First-principles data

## tetragonal Pb3O4(110) surface
band alignment in G0W0 (on r²SCAN's bands) results
ionisation energy by G0W0: 5.86 eV
electron affinity by G0W0 at the most stable face: 3.35 eV

## TlPO4 in Cmcm
r²SCAN+rVV10 results
volume: 12.9 Å³ per atom
experimental value: volume = 12.73 Å³/atom (diffraction)

## luberoite (Pt5Se4), neutral vacant selenium site
r2SCAN results
change of the net moment by a vacancy: 0.00 μB

## Zr3TaC2N2(01-18) surface in R-3m
r2SCAN results
adsorption energy of whole H2O in r2SCAN: -0.77 eV

## Ba2Nd2Cu2Ti2O11 in P4/mmm
r2SCAN results
remark: 4f moments left out
largest atomic moment: 0.51 μB
magnetisation: 0.00 T

## CaSiTeO6 in P312
r2SCAN results
formation energy: -2.31 eV per atom

## Sc3Ni6Ge2(110) surface in Im-3m
learned potential, on a structure that it relaxed and DFT didn't results
adsorption energy of H by a learned potential, on a structure that it relaxed and DFT didn't: -1.19 eV
adsorption energy of CH3 by a learned potential, on a structure that it relaxed and DFT didn't: -0.29 eV
adsorption energy of H less that of CH3 by a learned potential, on a structure that it relaxed and DFT didn't: -0.89 eV

## Bi3Te2Se in P-3m1, neutral vacant bismuth site, Bi-rich conditions
r²SCAN+rVV10 results
formation energy: 1.31 eV

## Cd2ZnSe3 in Imm2
DD-r²SCANH with spin-orbit coupling results
calculated band gap: 1.91 eV
experimental value: Cd2ZnSe3 (alloy, P63mc): band gap = 1.99 eV (295 K, photoluminescence)

## BaCa2MgSi2O8 in P-3
r2SCAN results
shear modulus: 66 GPa
Young's modulus: 166 GPa

## Ca7Mg(O2)8 in P1, (100) surface
r2SCAN results
surface energy: 0.55 J/m²

## YNi2Ge2(001) surface in I4/mmm
the study of adsorption in the RPA (on RPBE's orbitals and structures) results
energy of CO on one atom less that at its best other site, in the RPA: 0.13 eV

## Ti3TaC in C2/m
r2SCAN results
formation energy: -0.35 eV per atom

## NaNi5As3 in Cmcm
r2SCAN results
bulk modulus: 121 GPa

## CaRh6Sb4 in P-6m2
r²SCAN+rVV10 results
mean energy of a set of vacancies: 1.33 eV

## tetragonal Sr2NiWO6(100) surface
HSE06, as a correction to r²SCAN+U+rVV10 results
remark: about 0.9 eV less on a face of like energy
ionisation energy by HSE06: 7.08 eV
electron affinity by HSE06 at the most stable face: 2.75 eV

## ScRh2Cd in Fm-3m
r2SCAN results
shear modulus: 60 GPa
Young's modulus: 160 GPa

## Cu2Al2SeS3 in C2
an optimally tuned hybrid (PBE-based) results
tuned share of exact exchange at short range: 26.3 %
spread of the Wannier function that it's tuned on: 3.38 Å²

## In8Si7O24(AsO4) in Cm
B3LYP results
net magnetic moment: 0.00 μB per atom

## AlTi8Nb8Sb7O48 in P1
r²SCANh results
net magnetic moment: 0.00 μB per atom

## Sc5Te3 in Pnma, (021) surface
r2SCAN results
surface energy: 0.74 J/m²

## quadruple perovskite SrCu3Sn4O12
HSE06 results
calculated least direct gap: 3.17 eV
density: 6.91 g/cm³
energy above competing phases: 8 meV/atom

## Ti3Nb2B6 in Cmmm
r2SCAN results
density: 5.77 g/cm³
energy above competing phases: 0 meV/atom
cohesive energy: 6.77 eV/atom
states at Fermi level: 0.30 per eV per atom

## AgCuHgSnSe4 in I-4
r2SCAN results
bulk modulus: 55 GPa

## LaCoNi4 in Cmmm
r2SCAN results
formation energy: -0.17 eV per atom
experimental value: LaCoNi4 (CaCu5 type, P6/mmm): formation enthalpy = -147.3 kJ/mol (298 K)

## Mn3CoSi4 in R3, compare: elements
PBEsol results
volume in PBEsol: 10.97 Å³ per atom
formation energy in PBEsol: -0.560 eV per atom
largest moment on an atom in PBEsol: 0.49 μB

## SnW12Mo11O48 in Cmmm
r²SCAN+U results
formation energy: -2.10 eV per atom

## NbMoB3(131) surface in Cmcm
the study of adsorption in HSE06+D4 (starting from r²SCAN's structures) results
adsorption energy of CO by HSE06+D4: -1.69 eV

## NdAu2Ge2(102) surface in I4/mmm
r2SCAN results
surface energy: 0.81 J/m²

## Sr2Ca(PO4)2 in R-3m, (01-15) surface
r2SCAN results
surface energy: 0.78 J/m²

## MoCd7Sn8Sb8As8 in P1
r²SCAN+rVV10 results
net magnetic moment: 0.00 μB per atom

## LiC5O4NH8 in P1
r²SCAN+D4 results
formation energy: -0.73 eV per atom